Relaxed structures from a DFT study of interstitial Au in Nb2O5 (C2/c)

They can include metastable forms and reference structures, such as a clean host or a free molecule. Learned potentials proposed many of the starting structures, and made any amorphous part.

A periodic cell (AuNb48O120, charge +3), relaxed in r2SCAN:
169
Lattice="-12.7944 0 -0.0595 -3.5454 7.3394 -10.813 -3.5454 -7.3394 -10.813" pbc="T T T"
O -17.436 -0.371 -21.008
O -7.474 0.415 -20.274
O -10.27 -0.365 -19.641
O -12.781 0.287 -19.157
O -15.641 -0.304 -18.779
O -11.767 -2.085 -18.271
O -18.152 0.355 -18.29
O -14.561 1.991 -17.684
Nb -9.953 -1.182 -17.596
Nb -6.384 -1.18 -17.59
O -8.173 -0.459 -17.581
Nb -16.339 1.222 -17.612
Nb -12.786 1.24 -17.606
O -17.391 -2.085 -16.96
O -17.359 2.792 -16.98
O -10.965 0.368 -16.943
O -13.509 -0.277 -16.451
O -7.097 2.157 -16.453
O -7.104 -2.722 -16.399
O -9.97 -2.169 -16.053
O -16.324 0.267 -16.067
O -9.893 2.747 -16.015
O -12.49 -2.823 -15.595
O -12.453 2.069 -15.576
O -6.065 -0.363 -15.53
Nb -10.671 -3.822 -15.072
O -8.894 -4.451 -14.916
Nb -7.084 -3.706 -14.875
O -15.301 -2.017 -14.937
Nb -17.092 -1.261 -14.908
Nb -13.538 -1.31 -14.937
O -8.867 0.442 -14.886
Nb -10.62 1.23 -14.943
Nb -7.087 1.198 -14.908
O -15.263 2.86 -14.949
Nb -17.034 3.606 -14.946
Nb -13.484 3.61 -14.937
O -11.651 -0.406 -14.274
O -11.685 4.506 -14.257
O -5.301 -2.822 -14.201
O -5.282 2.078 -14.231
O -14.247 -4.642 -13.806
O -14.234 5.125 -13.764
O -7.812 -2.194 -13.672
O -14.167 0.252 -13.736
O -7.809 2.729 -13.748
O -17.077 -5.193 -13.37
O -10.588 -2.774 -13.407
O -17.05 -0.276 -13.379
O -10.673 2.117 -13.351
O -17.037 4.593 -13.402
O -13.155 -2.119 -12.912
O -13.177 2.794 -12.871
O -6.78 5.243 -12.858
O -6.809 -4.545 -12.822
O -6.76 0.386 -12.846
O -9.602 -5.454 -12.37
Nb -11.416 -0.984 -12.38
Nb -11.52 -6.266 -12.259
Nb -14.203 -3.67 -12.27
O -15.992 2.038 -12.27
Nb -7.712 -6.164 -12.208
Nb -4.967 -3.641 -12.156
O -15.991 -2.922 -12.217
Nb -7.744 -1.143 -12.182
O -9.588 -0.498 -12.184
Nb -14.24 1.291 -12.233
Nb -4.977 1.297 -12.183
Nb -11.382 3.697 -12.197
Nb -7.817 3.703 -12.204
O -9.601 4.426 -12.216
Nb -14.259 6.059 -12.203
Nb -4.973 6.101 -12.193
Au -10.272 -3.717 -11.689
O -12.596 -4.695 -11.55
O -12.408 5.234 -11.552
O -5.926 -2.038 -11.531
O -12.381 0.376 -11.533
O -6.008 2.807 -11.528
O -15.023 -5.171 -11.051
O -14.904 -0.268 -11.073
O -8.533 2.159 -11.054
O -14.944 4.576 -11.052
O -8.551 7.055 -11.045
O -8.283 -2.618 -10.875
O -11.314 -2.237 -10.841
O -11.365 -7.092 -10.668
O -5.012 -4.617 -10.611
O -4.911 0.315 -10.631
O -11.373 2.726 -10.649
O -4.967 5.156 -10.642
O -13.854 -2.792 -10.179
O -13.898 2.066 -10.171
O -7.499 4.532 -10.155
O -7.517 -5.269 -10.134
O -7.435 -0.312 -10.141
O -10.287 -4.371 -9.755
Nb -14.954 -6.189 -9.553
Nb -5.696 -6.167 -9.453
Nb -12.234 -3.71 -9.469
O -3.873 -1.99 -9.469
Nb -14.904 -1.209 -9.514
Nb -5.627 -1.212 -9.521
O -10.305 0.445 -9.5
Nb -12.073 1.212 -9.463
Nb -8.526 1.192 -9.507
O -3.922 2.882 -9.467
Nb -14.94 3.586 -9.494
Nb -5.712 3.631 -9.467
O -10.315 5.341 -9.497
Nb -12.117 6.031 -9.49
Nb -8.534 6.068 -9.505
Nb -8.342 -3.69 -9.362
O -13.087 -0.368 -8.856
O -13.117 -5.273 -8.843
O -6.637 -2.8 -8.776
O -6.724 2.087 -8.822
O -13.126 4.505 -8.845
O -9.249 2.732 -8.361
O -2.826 -4.627 -8.321
O -9.272 -2.201 -8.32
O -2.826 0.287 -8.306
O -2.845 5.156 -8.299
O -12.055 -2.741 -7.97
O -5.685 -5.176 -7.914
O -5.638 -0.284 -7.943
O -12.075 2.162 -7.921
O -5.692 4.61 -7.932
O -14.569 -2.094 -7.497
O -8.199 0.343 -7.468
O -14.612 2.802 -7.471
O -8.193 -4.525 -7.437
Nb -6.33 -3.611 -6.759
Nb -2.787 -3.649 -6.79
O -4.574 -2.887 -6.752
Nb -12.815 -1.158 -6.792
Nb -9.247 -1.182 -6.802
O -11.017 -0.452 -6.814
Nb -6.399 1.211 -6.815
O -4.629 1.991 -6.777
Nb -12.831 3.713 -6.778
Nb -9.279 3.733 -6.837
O -11.046 4.459 -6.817
Nb -2.856 1.266 -6.749
O -13.83 0.364 -6.153
O -7.436 2.801 -6.153
O -7.41 -2.098 -6.143
O -9.965 2.155 -5.694
O -9.944 -2.735 -5.648
O -3.547 -0.298 -5.63
O -12.785 -2.18 -5.284
O -6.408 0.273 -5.254
O -12.815 2.731 -5.246
O -8.924 -0.375 -4.774
O -2.501 -2.831 -4.74
O -2.539 2.076 -4.725
Nb -9.979 1.165 -4.17
O -5.329 -2.007 -4.103
Nb -7.114 -1.313 -4.123
Nb -3.526 -1.306 -4.106
O -11.753 0.43 -4.143
Nb -13.529 1.174 -4.1
O -8.168 2.073 -3.478
O -1.749 -0.382 -3.418
O -4.243 0.251 -2.945
O -7.107 -0.34 -2.559
O -9.666 0.293 -2.108
O -12.452 -0.465 -1.424
O -2.448 0.345 -0.715

A periodic cell (AuNb48O120, charge +1), relaxed in r2SCAN with forces of up to 0.12 eV/Å left:
169
Lattice="-12.7944 0 -0.0595 -3.5454 7.3394 -10.813 -3.5454 -7.3394 -10.813" pbc="T T T"
O -17.42 -0.358 -20.986
O -7.445 0.462 -20.269
O -10.24 -0.363 -19.615
O -12.721 0.264 -19.05
O -15.651 -0.278 -18.827
O -18.145 0.36 -18.286
O -11.732 -2.083 -18.24
Nb -9.925 -1.175 -17.578
Nb -6.362 -1.187 -17.579
O -8.146 -0.451 -17.576
Nb -16.353 1.254 -17.612
O -14.543 1.953 -17.602
Nb -12.728 1.308 -17.508
O -17.362 -2.089 -16.959
O -17.353 2.809 -16.962
O -10.937 0.365 -16.897
O -7.09 -2.721 -16.413
O -13.476 -0.274 -16.417
O -7.085 2.167 -16.42
O -16.333 0.269 -16.084
O -9.925 -2.154 -16.035
O -9.905 2.728 -15.997
O -12.462 -2.806 -15.554
O -6.055 -0.361 -15.532
O -12.439 2.087 -15.534
O -8.876 -4.427 -14.901
Nb -10.65 -3.684 -14.899
Nb -7.09 -3.699 -14.876
O -15.274 -1.998 -14.907
Nb -17.059 -1.267 -14.908
Nb -13.492 -1.27 -14.896
O -8.851 0.438 -14.865
Nb -10.628 1.163 -14.86
Nb -7.07 1.186 -14.89
O -15.257 2.907 -14.917
Nb -17.04 3.64 -14.916
Nb -13.479 3.653 -14.906
O -5.288 -2.805 -14.2
O -11.675 -0.365 -14.222
O -5.275 2.09 -14.212
O -11.678 4.529 -14.229
O -14.226 -4.609 -13.77
O -7.801 -2.153 -13.717
O -14.204 0.276 -13.741
O -7.806 2.724 -13.725
O -14.21 5.173 -13.749
O -17.058 -5.171 -13.36
O -10.652 -2.72 -13.352
O -17.045 -0.265 -13.384
O -17.046 4.613 -13.375
O -10.633 2.151 -13.325
O -13.178 -2.083 -12.858
O -13.164 2.796 -12.871
O -6.784 -4.525 -12.829
O -6.763 0.377 -12.834
O -6.777 5.249 -12.824
Nb -11.405 -6.021 -12.316
O -9.577 -5.354 -12.328
Nb -7.791 -6.077 -12.192
Nb -14.225 -3.619 -12.24
Nb -4.984 -3.617 -12.151
O -16.002 -2.881 -12.218
Nb -11.367 -1.165 -12.197
Nb -7.785 -1.153 -12.193
O -9.582 -0.447 -12.181
Nb -14.189 1.272 -12.216
Nb -4.958 1.3 -12.184
O -15.971 2.016 -12.225
Nb -11.362 3.69 -12.19
Nb -7.806 3.706 -12.194
O -9.588 4.448 -12.176
Nb -14.206 6.152 -12.206
Nb -4.981 6.153 -12.15
O -12.433 -4.521 -11.586
O -5.998 -2.067 -11.502
O -12.39 0.363 -11.535
O -5.995 2.817 -11.516
O -12.452 5.179 -11.535
O -14.923 -5.16 -11.059
O -8.511 -2.72 -11.044
O -14.92 -0.263 -11.046
O -8.515 2.172 -11.014
O -14.948 4.613 -11.038
O -8.523 7.091 -10.962
O -11.366 -2.172 -10.666
O -4.976 -4.604 -10.617
O -4.942 0.314 -10.634
O -11.354 2.728 -10.64
O -4.97 5.168 -10.616
O -13.898 -2.787 -10.172
O -13.883 2.085 -10.167
O -7.491 -5.23 -10.132
O -7.478 -0.345 -10.135
O -7.486 4.521 -10.137
Au -10.518 -5.931 -9.762
Nb -5.679 -6.151 -9.454
Nb -14.906 -6.146 -9.525
Nb -12.145 -3.638 -9.501
Nb -8.327 -3.581 -9.461
O -3.893 -1.977 -9.46
Nb -14.912 -1.227 -9.503
Nb -5.641 -1.18 -9.48
O -10.296 0.462 -9.485
Nb -12.08 1.191 -9.482
Nb -8.513 1.19 -9.478
O -3.912 2.867 -9.459
Nb -14.935 3.604 -9.519
Nb -5.681 3.623 -9.457
Nb -12.118 5.976 -9.499
Nb -8.48 6.034 -9.457
O -10.287 5.357 -9.442
O -10.211 -4.058 -9.14
O -13.151 -5.219 -8.832
O -6.636 -2.774 -8.793
O -13.111 -0.346 -8.837
O -6.712 2.097 -8.812
O -13.115 4.481 -8.835
O -2.848 -4.607 -8.3
O -9.111 -2.02 -8.34
O -2.846 0.302 -8.293
O -9.234 2.744 -8.324
O -2.826 5.16 -8.296
O -5.675 -5.161 -7.919
O -12.171 -2.702 -7.947
O -5.664 -0.239 -7.927
O -12.075 2.161 -7.939
O -5.672 4.615 -7.926
O -14.62 -2.055 -7.458
O -14.604 2.808 -7.458
O -8.16 -4.513 -7.393
O -8.198 0.418 -7.416
Nb -2.813 -3.621 -6.767
Nb -12.807 -1.149 -6.775
Nb -9.21 -1.138 -6.768
O -11.014 -0.452 -6.796
Nb -6.404 1.293 -6.751
O -4.614 2.019 -6.756
Nb -12.802 3.693 -6.77
Nb -9.236 3.72 -6.785
O -11.023 4.442 -6.786
Nb -6.368 -3.633 -6.717
O -4.594 -2.89 -6.745
Nb -2.843 1.277 -6.748
O -7.405 -2.078 -6.113
O -13.832 0.382 -6.134
O -7.429 2.831 -6.107
O -9.93 -2.729 -5.645
O -3.549 -0.275 -5.591
O -9.955 2.169 -5.64
O -12.789 -2.152 -5.252
O -6.385 0.284 -5.239
O -12.791 2.727 -5.232
O -2.507 -2.813 -4.713
O -8.916 -0.351 -4.74
O -2.526 2.089 -4.7
O -5.317 -2.008 -4.067
Nb -7.099 -1.281 -4.091
Nb -3.534 -1.277 -4.068
O -11.748 0.441 -4.108
Nb -13.532 1.183 -4.08
Nb -9.976 1.172 -4.113
O -1.74 -0.368 -3.382
O -8.154 2.091 -3.428
O -4.245 0.26 -2.895
O -7.095 -0.255 -2.598
O -9.649 0.362 -2.078
O -12.441 -0.458 -1.395
O -2.451 0.362 -0.686
O -7.823 -0.011 -0.085

A periodic cell (AuNb48O120, charge +2, atomic moments summing to 0.9 μB), relaxed in r2SCAN:
169
Lattice="-12.7944 0 -0.0595 -3.5454 7.3394 -10.813 -3.5454 -7.3394 -10.813" pbc="T T T"
O -17.423 -0.363 -20.999
O -7.454 0.432 -20.269
O -10.256 -0.356 -19.644
O -12.77 0.29 -19.153
O -15.624 -0.29 -18.78
O -11.756 -2.076 -18.276
O -18.141 0.36 -18.29
Nb -9.937 -1.163 -17.611
Nb -6.374 -1.174 -17.582
O -8.157 -0.439 -17.585
Nb -16.331 1.239 -17.613
Nb -12.775 1.244 -17.603
O -14.55 1.995 -17.647
O -17.381 -2.079 -16.955
O -17.348 2.8 -16.982
O -10.964 0.371 -16.939
O -13.505 -0.272 -16.452
O -7.104 -2.713 -16.399
O -7.087 2.165 -16.445
O -9.94 -2.175 -16.098
O -16.327 0.275 -16.071
O -9.903 2.744 -16.027
O -12.488 -2.801 -15.607
O -12.448 2.082 -15.576
O -6.064 -0.357 -15.529
Nb -10.673 -3.78 -15.046
O -8.889 -4.43 -14.889
Nb -7.083 -3.7 -14.874
O -15.288 -1.998 -14.922
Nb -17.076 -1.256 -14.907
Nb -13.515 -1.281 -14.925
O -8.866 0.449 -14.886
Nb -10.631 1.213 -14.919
Nb -7.084 1.2 -14.905
O -15.254 2.872 -14.939
Nb -17.029 3.606 -14.942
Nb -13.473 3.619 -14.932
O -11.689 -0.35 -14.253
O -11.676 4.506 -14.257
O -5.297 -2.807 -14.199
O -5.277 2.084 -14.226
O -14.224 -4.624 -13.778
O -14.214 5.145 -13.759
O -7.811 -2.188 -13.661
O -14.198 0.277 -13.742
O -7.804 2.732 -13.739
O -10.648 -2.641 -13.52
O -17.069 -5.179 -13.373
O -17.048 -0.267 -13.379
O -10.651 2.148 -13.353
O -17.021 4.59 -13.399
O -13.165 -2.093 -12.892
O -13.169 2.808 -12.871
O -6.763 5.241 -12.854
O -6.795 -4.536 -12.818
O -6.764 0.391 -12.844
O -9.562 -5.585 -12.371
Nb -11.409 -1.024 -12.305
Nb -11.484 -6.21 -12.236
Nb -7.679 -6.171 -12.206
Nb -14.197 -3.644 -12.242
Nb -4.968 -3.628 -12.156
O -15.985 -2.907 -12.215
Nb -7.746 -1.133 -12.172
O -9.583 -0.477 -12.183
Nb -14.227 1.299 -12.232
Nb -4.967 1.289 -12.169
O -15.989 2.043 -12.242
Nb -11.367 3.71 -12.199
Nb -7.803 3.709 -12.198
O -9.586 4.438 -12.205
Nb -14.228 6.092 -12.208
Nb -4.951 6.103 -12.191
Au -10.124 -3.719 -11.78
O -12.534 -4.632 -11.525
O -5.942 -2.044 -11.522
O -12.388 0.402 -11.545
O -6.001 2.811 -11.522
O -12.395 5.249 -11.549
O -14.9 -0.257 -11.066
O -14.927 4.594 -11.051
O -14.984 -5.164 -11.049
O -8.524 2.165 -11.044
O -8.502 7.037 -11.04
O -8.331 -2.606 -10.859
O -11.335 -2.205 -10.792
O -11.354 -7.068 -10.655
O -11.365 2.737 -10.656
O -4.991 -4.609 -10.613
O -4.928 0.308 -10.628
O -4.953 5.152 -10.643
O -13.859 -2.785 -10.174
O -13.889 2.086 -10.168
O -7.501 -5.263 -10.136
O -7.439 -0.31 -10.133
O -7.489 4.529 -10.149
O -10.281 -4.384 -9.558
Nb -14.928 -6.174 -9.541
Nb -5.677 -6.153 -9.452
Nb -12.169 -3.708 -9.474
O -3.877 -1.977 -9.464
Nb -14.896 -1.223 -9.521
Nb -5.649 -1.234 -9.488
O -10.301 0.457 -9.502
Nb -12.073 1.215 -9.472
Nb -8.519 1.199 -9.497
O -3.909 2.887 -9.461
Nb -14.928 3.607 -9.5
Nb -5.696 3.627 -9.468
O -10.304 5.347 -9.502
Nb -12.101 6.046 -9.49
Nb -8.518 6.064 -9.497
Nb -8.405 -3.722 -9.358
O -13.09 -0.35 -8.855
O -13.107 -5.261 -8.842
O -6.653 -2.795 -8.772
O -6.716 2.093 -8.817
O -13.117 4.521 -8.843
O -9.245 2.742 -8.357
O -2.821 -4.618 -8.318
O -9.244 -2.171 -8.304
O -2.824 0.296 -8.303
O -2.838 5.166 -8.294
O -12.07 -2.715 -7.972
O -5.672 -5.168 -7.915
O -5.646 -0.272 -7.933
O -12.07 2.175 -7.934
O -5.678 4.625 -7.947
O -14.576 -2.079 -7.489
O -8.197 0.365 -7.455
O -14.605 2.812 -7.468
O -8.181 -4.52 -7.429
Nb -6.339 -3.604 -6.752
Nb -2.788 -3.636 -6.787
O -4.571 -2.883 -6.754
Nb -12.804 -1.156 -6.792
Nb -9.236 -1.162 -6.788
O -11.015 -0.438 -6.805
Nb -6.394 1.237 -6.796
Nb -2.843 1.27 -6.754
O -4.622 2.001 -6.765
Nb -12.819 3.718 -6.78
Nb -9.265 3.742 -6.831
O -11.038 4.465 -6.816
O -13.823 0.375 -6.15
O -7.434 2.816 -6.156
O -7.41 -2.085 -6.132
O -9.958 2.171 -5.676
O -9.939 -2.721 -5.639
O -3.538 -0.295 -5.627
O -12.778 -2.173 -5.281
O -12.802 2.735 -5.25
O -6.4 0.288 -5.24
O -8.917 -0.359 -4.759
O -2.491 -2.832 -4.738
O -2.532 2.086 -4.714
O -5.319 -2.001 -4.095
Nb -7.11 -1.299 -4.11
Nb -3.52 -1.303 -4.106
O -11.737 0.45 -4.124
Nb -13.521 1.178 -4.098
Nb -9.962 1.186 -4.146
O -8.154 2.088 -3.456
O -1.722 -0.386 -3.417
O -4.2 0.246 -2.949
O -7.141 -0.359 -2.544
O -9.654 0.327 -2.083
O -12.434 -0.461 -1.415
O -2.413 0.34 -0.703

A periodic cell (AuNb48O120, charge +4, atomic moments summing to 0.9 μB), relaxed in r2SCAN:
169
Lattice="-12.7944 0 -0.0595 -3.5454 7.3394 -10.813 -3.5454 -7.3394 -10.813" pbc="T T T"
O -17.427 -0.371 -20.989
O -7.441 0.453 -20.304
O -10.254 -0.352 -19.646
O -12.772 0.301 -19.159
O -15.631 -0.295 -18.766
O -11.757 -2.067 -18.268
O -18.141 0.382 -18.308
O -14.55 2.007 -17.674
Nb -9.947 -1.176 -17.586
Nb -6.38 -1.161 -17.592
O -8.168 -0.441 -17.595
Nb -16.325 1.236 -17.603
Nb -12.788 1.232 -17.597
O -17.385 -2.061 -16.962
O -17.35 2.808 -16.98
O -10.959 0.384 -16.945
O -13.508 -0.269 -16.452
O -7.093 2.176 -16.462
O -7.103 -2.705 -16.413
O -16.316 0.286 -16.056
O -9.959 -2.151 -16.038
O -9.881 2.771 -16.027
O -12.479 -2.804 -15.579
O -12.444 2.091 -15.581
O -6.061 -0.341 -15.537
Nb -10.671 -3.806 -15.055
O -8.893 -4.43 -14.901
Nb -7.085 -3.682 -14.883
O -15.298 -2 -14.928
Nb -13.537 -1.296 -14.93
Nb -17.093 -1.245 -14.908
O -8.866 0.462 -14.898
Nb -7.086 1.218 -14.916
Nb -10.616 1.251 -14.948
O -15.257 2.886 -14.945
Nb -17.028 3.632 -14.946
Nb -13.479 3.631 -14.941
O -11.645 -0.382 -14.276
O -11.674 4.523 -14.265
O -5.302 -2.803 -14.202
O -5.281 2.096 -14.229
O -14.201 -4.615 -13.787
O -14.217 5.154 -13.766
O -7.816 -2.167 -13.695
O -14.16 0.274 -13.735
O -7.806 2.744 -13.75
O -17.062 -5.172 -13.362
O -10.596 -2.755 -13.373
O -17.054 -0.265 -13.375
O -10.669 2.137 -13.355
O -17.035 4.611 -13.397
O -13.146 -2.079 -12.898
O -6.77 0.394 -12.854
O -13.174 2.815 -12.872
O -6.779 5.263 -12.855
O -6.798 -4.529 -12.822
Nb -11.413 -0.936 -12.383
O -9.605 -5.389 -12.325
Nb -14.201 -3.622 -12.267
O -15.996 2.054 -12.266
Nb -7.719 -6.141 -12.205
Nb -4.975 -3.635 -12.161
O -15.976 -2.91 -12.232
Nb -7.749 -1.132 -12.195
O -9.588 -0.464 -12.189
Nb -14.238 1.315 -12.233
Nb -4.979 1.323 -12.205
Nb -11.377 3.712 -12.191
Nb -7.815 3.719 -12.206
O -9.597 4.44 -12.212
Nb -14.266 6.058 -12.19
Nb -4.971 6.12 -12.189
O -12.37 -4.591 -11.587
Au -10.304 -3.662 -11.627
O -12.398 5.254 -11.554
O -5.977 -2.051 -11.524
O -12.381 0.413 -11.529
O -6.003 2.827 -11.532
O -14.828 -5.153 -11.06
O -14.898 -0.249 -11.069
O -8.52 2.169 -11.052
O -14.94 4.583 -11.053
O -8.412 -2.71 -10.982
O -8.55 7.076 -11.042
O -11.313 -2.167 -10.797
O -11.359 -7.085 -10.653
O -4.986 -4.605 -10.619
O -4.937 0.333 -10.642
O -11.37 2.748 -10.642
O -4.966 5.176 -10.637
O -13.84 -2.775 -10.174
O -7.473 -0.348 -10.152
O -13.897 2.085 -10.167
O -7.494 4.545 -10.155
O -7.504 -5.256 -10.125
O -10.288 -4.326 -9.709
Nb -14.914 -6.181 -9.54
Nb -5.681 -6.167 -9.462
O -3.871 -1.973 -9.486
Nb -14.905 -1.178 -9.504
Nb -5.618 -1.174 -9.538
O -10.305 0.468 -9.499
Nb -12.073 1.234 -9.455
Nb -8.523 1.197 -9.51
O -3.92 2.897 -9.463
Nb -14.939 3.597 -9.483
Nb -5.711 3.647 -9.467
O -10.3 5.35 -9.493
Nb -12.102 6.038 -9.475
Nb -8.524 6.08 -9.505
Nb -12.24 -3.665 -9.422
Nb -8.323 -3.698 -9.319
O -13.085 -5.256 -8.833
O -6.657 -2.785 -8.824
O -13.082 -0.35 -8.849
O -6.719 2.092 -8.83
O -13.118 4.517 -8.842
O -9.239 2.745 -8.359
O -2.802 -4.602 -8.339
O -9.253 -2.165 -8.336
O -2.828 0.308 -8.302
O -2.84 5.181 -8.305
O -5.682 -5.158 -7.929
O -12.039 -2.719 -7.918
O -5.647 -0.274 -7.947
O -12.072 2.181 -7.912
O -5.693 4.62 -7.929
O -14.561 -2.073 -7.492
O -8.198 0.362 -7.466
O -14.612 2.824 -7.468
O -8.2 -4.511 -7.447
Nb -6.307 -3.606 -6.772
Nb -2.773 -3.636 -6.797
O -4.565 -2.869 -6.774
Nb -9.25 -1.16 -6.807
Nb -12.812 -1.124 -6.777
O -11.014 -0.422 -6.809
Nb -6.401 1.231 -6.814
O -4.631 2.009 -6.774
Nb -12.82 3.735 -6.773
Nb -9.267 3.745 -6.837
O -11.035 4.476 -6.812
Nb -2.857 1.292 -6.741
O -7.399 -2.086 -6.152
O -13.83 0.394 -6.146
O -7.427 2.821 -6.142
O -9.932 -2.717 -5.654
O -9.954 2.176 -5.684
O -3.542 -0.277 -5.623
O -12.785 -2.146 -5.267
O -6.402 0.283 -5.259
O -12.811 2.757 -5.238
O -8.914 -0.36 -4.768
O -2.5 -2.812 -4.742
O -2.536 2.098 -4.721
Nb -7.093 -1.332 -4.168
Nb -9.965 1.181 -4.165
O -5.317 -2.005 -4.116
Nb -3.51 -1.282 -4.1
O -11.745 0.461 -4.136
Nb -13.521 1.2 -4.097
O -8.139 2.068 -3.473
O -1.748 -0.357 -3.412
O -4.257 0.272 -2.938
O -7.04 -0.356 -2.565
O -9.667 0.323 -2.083
Nb -7.928 0.978 -1.484
O -12.447 -0.446 -1.417
O -2.449 0.367 -0.71

A periodic cell (AuNb48O120, charge +5), relaxed in r2SCAN:
169
Lattice="-12.7944 0 -0.0595 -3.5454 7.3394 -10.813 -3.5454 -7.3394 -10.813" pbc="T T T"
O -17.434 -0.389 -20.965
O -7.428 0.463 -20.301
O -10.252 -0.363 -19.63
O -12.776 0.282 -19.138
O -15.632 -0.309 -18.743
O -18.141 0.379 -18.304
O -11.756 -2.079 -18.248
O -14.553 1.994 -17.653
Nb -9.95 -1.196 -17.561
Nb -6.385 -1.171 -17.579
O -8.173 -0.452 -17.583
Nb -16.327 1.217 -17.578
Nb -12.81 1.185 -17.562
O -17.352 2.799 -16.963
O -17.389 -2.064 -16.947
O -10.961 0.371 -16.931
O -7.1 2.171 -16.456
O -7.106 -2.716 -16.408
O -13.519 -0.297 -16.434
O -9.961 -2.161 -16.007
O -16.315 0.277 -16.028
O -9.878 2.766 -16.01
O -12.448 2.082 -15.569
O -12.48 -2.817 -15.545
O -6.066 -0.345 -15.526
Nb -10.674 -3.822 -15.03
O -8.898 -4.442 -14.878
Nb -7.09 -3.686 -14.873
O -15.306 -2.017 -14.902
Nb -17.105 -1.254 -14.891
Nb -13.55 -1.322 -14.899
O -8.875 0.455 -14.894
Nb -10.624 1.249 -14.935
Nb -7.1 1.213 -14.91
O -15.261 2.886 -14.931
Nb -17.032 3.635 -14.931
Nb -13.483 3.627 -14.931
O -11.644 -0.395 -14.264
O -11.673 4.513 -14.259
O -5.311 -2.811 -14.185
O -5.286 2.087 -14.213
O -14.171 -4.616 -13.751
O -14.212 5.156 -13.758
O -7.822 -2.167 -13.701
O -14.162 0.264 -13.716
O -7.808 2.731 -13.734
O -17.067 -0.279 -13.356
O -17.037 4.602 -13.377
O -17.058 -5.178 -13.339
O -10.59 -2.776 -13.315
O -10.675 2.126 -13.339
O -13.143 -2.073 -12.87
O -13.179 2.809 -12.862
O -6.792 -4.543 -12.812
O -6.789 0.374 -12.849
O -6.781 5.254 -12.836
Nb -11.419 -0.921 -12.375
O -9.617 -5.366 -12.279
Nb -7.723 -6.145 -12.178
Nb -14.218 -3.607 -12.24
O -15.979 -2.913 -12.226
Nb -7.756 -1.143 -12.192
O -9.597 -0.471 -12.168
Nb -14.24 1.31 -12.218
Nb -4.982 1.334 -12.218
O -16.003 2.048 -12.248
Nb -11.384 3.705 -12.176
Nb -7.82 3.709 -12.19
O -9.6 4.424 -12.197
Nb -14.274 6.043 -12.172
Nb -4.975 6.109 -12.171
Nb -4.989 -3.658 -12.149
O -12.162 -4.521 -11.617
Au -10.337 -3.661 -11.557
O -6.05 -2.102 -11.494
O -12.386 0.415 -11.507
O -6.004 2.818 -11.52
O -12.398 5.252 -11.543
O -8.576 -2.852 -11.082
O -14.702 -5.155 -11.044
O -14.9 -0.257 -11.049
O -8.516 2.155 -11.034
O -14.944 4.568 -11.045
O -8.555 7.072 -11.021
O -11.309 -2.156 -10.75
O -11.371 -7.092 -10.631
O -4.976 -4.618 -10.608
O -4.962 0.323 -10.646
O -11.377 2.746 -10.626
O -4.971 5.167 -10.618
O -13.83 -2.782 -10.153
O -13.903 2.078 -10.151
O -7.497 -5.258 -10.111
O -7.512 -0.401 -10.145
O -7.496 4.533 -10.14
O -10.292 -4.323 -9.674
Nb -14.895 -6.193 -9.518
O -3.878 -1.981 -9.483
Nb -14.914 -1.174 -9.479
Nb -5.611 -1.153 -9.544
O -10.313 0.466 -9.484
Nb -8.529 1.176 -9.497
Nb -14.941 3.592 -9.466
O -10.299 5.338 -9.476
Nb -12.099 6.028 -9.456
Nb -8.524 6.065 -9.489
Nb -5.679 -6.189 -9.448
Nb -12.253 -3.653 -9.361
Nb -12.081 1.234 -9.435
O -3.921 2.889 -9.444
Nb -5.713 3.632 -9.448
Nb -8.291 -3.718 -9.242
O -13.073 -5.262 -8.804
O -6.657 -2.797 -8.83
O -13.083 -0.356 -8.827
O -6.723 2.073 -8.819
O -13.122 4.51 -8.826
O -9.247 -2.151 -8.355
O -2.794 -4.601 -8.335
O -2.834 0.3 -8.281
O -9.243 2.73 -8.339
O -2.845 5.177 -8.294
O -5.694 -5.161 -7.918
O -12.027 -2.728 -7.858
O -5.659 -0.289 -7.937
O -12.078 2.178 -7.891
O -5.699 4.605 -7.91
O -14.555 -2.08 -7.475
O -8.229 -4.527 -7.444
O -8.204 0.351 -7.448
O -14.618 2.82 -7.449
Nb -6.276 -3.617 -6.755
Nb -2.759 -3.648 -6.783
O -4.555 -2.866 -6.761
Nb -9.263 -1.171 -6.801
O -11.016 -0.423 -6.794
Nb -6.411 1.22 -6.801
O -4.641 2.002 -6.763
Nb -12.821 3.732 -6.753
Nb -9.269 3.73 -6.821
O -11.034 4.467 -6.789
Nb -12.822 -1.115 -6.75
Nb -2.867 1.296 -6.721
O -7.395 -2.103 -6.153
O -13.835 0.398 -6.123
O -7.428 2.81 -6.116
O -9.926 -2.727 -5.652
O -9.956 2.17 -5.659
O -3.544 -0.278 -5.601
O -12.792 -2.141 -5.241
O -6.402 0.269 -5.246
O -12.816 2.754 -5.217
O -8.913 -0.37 -4.754
O -2.501 -2.815 -4.725
O -2.541 2.092 -4.705
Nb -7.087 -1.361 -4.186
O -5.316 -2.023 -4.111
Nb -3.508 -1.284 -4.081
O -11.747 0.459 -4.114
Nb -13.521 1.195 -4.08
Nb -9.962 1.171 -4.145
O -8.119 2.037 -3.459
O -1.752 -0.36 -3.391
O -4.266 0.265 -2.909
O -6.996 -0.401 -2.547
O -9.668 0.327 -2.054
Nb -7.899 0.898 -1.499
O -12.451 -0.453 -1.398
O -2.453 0.364 -0.685
